Simulation summary

- Lu$_{4}$Fe$_{3}$B$_{6}$ (space group C2/m): GGA-PBE volume per atom 13.0 Å³/atom
- CuGaSSe (space group P3m1), -0.5% (11$\bar{2}$0) biaxial strain: GGA-PBE volume per atom 21.4 Å³/atom
- CaFeSi2O6 (space group C2/c), spins alternating (001) planes: GGA-PBEsol volume per atom 11.2 Å³/atom; vs measured: CaFeSi2O6 (C2/c): volume = 11.25 Å³/atom (diffraction)
- PtAu (space group R$\bar{3}$m), -0.8% (0001) biaxial strain: GGA-PBEsol volume per atom 16.0 Å³/atom